First-principles data

crystal; space group; case; method; remark; result; measured
Ni3Co3In2C2; P-4m2; -; PBEsol; -; E_f -0.08 eV atom⁻¹; -
NiIrSi2; Pmm2; -; r2SCAN; -; "near-Fermi-level density of states (DOS, window half-width ≈ 0.2 eV) 0.277 states/eV per atom; mean Fermi velocity ⟨v_F⟩ 5.569 10⁵ m/s"; -
CoRhMn2; Fm-3m; -; SevenNet-0 (machine-learned potential); -; cell volume per atom 13.3 Å3/atom; -
In2SbI; P63mc; +2% biaxial strain in the (0001) plane; PBE+D3(BJ); -; "elastic strain energy 4.305 meV per atom; average in-plane stress (tensile positive) 0.833 GPa"; -
MgCdZn2O4; Cm; -; MACE-MPA-0 (machine-learned potential); -; "G_Hill 31.71 GPa; Hill Young's modulus E_H 86.52 GPa"; -
ordered Mg0.125Zn0.875Te; Pm; +1.6% axial strain in the [100] direction; PET-MAD-S 1.6 (machine-learned potential); -; cell volume per atom 29.3 Å3/atom; -
In6Se7; P21/m; -1% axial strain in the [100] direction; r2SCAN; -; "elastic strain energy 0.468 meV per atom; tension-positive uniaxial stress -0.553 GPa"; -
potassium hexafluorogermanate; P-3m1; +0.5% axial strain in the [0001] direction; PBEsol; -; total (electronic + ionic) dielectric constant 7.7; -
germanium disulfide-II; -; -; GW (G0W0@PBE); -; calculated lowest direct band-gap energy E_dir 3.718 eV; -
Pb2BiNbO6; Amm2; -3% biaxial strain in the (010) plane, other dimensions held; r2SCAN; -; "hole effective mass (harmonic mean over directions) 0.663 m_0; elastic strain energy 14.21 meV per atom; average in-plane stress (tensile positive) -4.797 GPa"; -
Ag3ClBr2; P-3m1; -; r2SCAN; -; cell volume per atom 23.2 Å3/atom; -
ordered Ge0.75Si0.25; P3m1; +2.25% shear, axes [0001] and [11-20]; GFN1-xTB (tight binding); -; "elastic strain energy 1.043 meV per atom; shear stress τ 0.624 GPa"; -
GaInPAs; C2; C2 ordering; PBE; -; relative energy E_rel (reference: I212121 ordering) 1.108 meV per atom; -
AgO2; Fd-3m; in the CuO2 lattice; PBE; -; "mean nearest-neighbour distance 2.070 Å; average distance from the Ag site to its 6 nearest neighbors 2.070 Å"; -
Hf2SrBaO6; Fm-3m; -; MS2; doubtful: it includes the strain energy of another functional's geometry; E_f -3.55 eV atom⁻¹; -
tungsten ditelluride; -; sheet, biaxial strain ε_∥ = +1%; PBEsol; -; "mean nearest-neighbour distance 2.714 Å; thickness t measured between outermost atomic centres 3.594 Å; min. Te–1NN distance 2.714 Å; maximum first-shell Te–neighbour separation r_max 2.714 Å"; -
bismuth arsenide; R3m; -; PBEsol; -; "a-axis lattice constant 4.182 Å; unit-cell edge length c 10.78 Å; calculated density 8.667 g cm⁻³; mean nearest-neighbour distance 2.825 Å; minimum pair distance r_min around Bi sites 2.825 Å"; -
Al3GaZn2O8; R-3m; in the Zn2InAl3O8 lattice; HSE06; -; calculated lowest direct band-gap energy E_dir 4.896 eV; -
ZnSrOTe; Cmcm; -; PBE; -; CBM effective mass 0.27 m_0; -
YBi2; Cmce; -; PBE; -; "a-axis lattice constant 6.490 Å; unit-cell edge length b 6.372 Å; unit-cell edge length c 17.88 Å; calculated density 9.109 g cm⁻³; mean nearest-neighbour distance 3.186 Å; min. Y–1NN distance 3.234 Å"; -
Zn3CdS2Se2; P3m1; under 2 GPa pressure; PBE; -; calculated lowest direct band-gap energy E_dir 0.787 eV; -
Hf3O; R-3c; -; PW91; doubtful: it includes the strain energy of another functional's geometry; E_f -1.41 eV atom⁻¹; -
indium; R-3m; -; PBE; -; "calculated density 6.921 g cm⁻³; mean nearest-neighbour distance 3.336 Å; a-axis lattice constant 3.447 Å; unit-cell edge length c 8.034 Å; average distance from the In site to its 3 nearest neighbors 3.336 Å"; In (tetragonal, I4/mmm): density 7.29 g/cm³ (calculated from X-ray cell)
trigonal tellurium; P3121; +2.25% axial strain in the [1-100] direction; PBEsol; -; cell volume per atom 32.4 Å3/atom; unstrained Te (P3221): volume 33.77 Å³/atom (diffraction)
Zn2Ni3O5; R-3m; spins alternating (11-20) planes; PBE; -; cell volume per atom 9.7 Å3/atom; -
beta-cesium lead iodide; -; -; PBE; -; cell volume per atom 50.9 Å3/atom; CsPbI3 (Pnma): volume 44.39 Å³/atom (293 K, diffraction)
TiVO4; I-4m2; -3% biaxial strain in the (110) plane; LAK; -; net magnetization 0.17 μ_B/atom; -
SnMgO2; P21/m; -0.5% axial strain in the [010] direction; LAK; -; calculated lowest direct band-gap energy E_dir 2.984 eV; -
SnSSe; -; sheet, uniaxially strained in-plane by +1.5%, normal to a shortest lattice vector; PBE; -; in-plane lateral strain -0.344 %; -
hafnium silicate; Fmmm; -; SevenNet-0 (machine-learned potential); -; cell volume per atom 24.0 Å3/atom; HfSiO4 (I41/amd): volume 10.73 Å³/atom (diffraction)
Mg4SnGeSi2N8; P1; -2% uniaxial strain along [001]; PBEsol; -; calculated lowest direct band-gap energy E_dir 2.906 eV; -
CrScSr2O5; Ima2; -; PBE+U; -; cell volume per atom 14.9 Å3/atom; -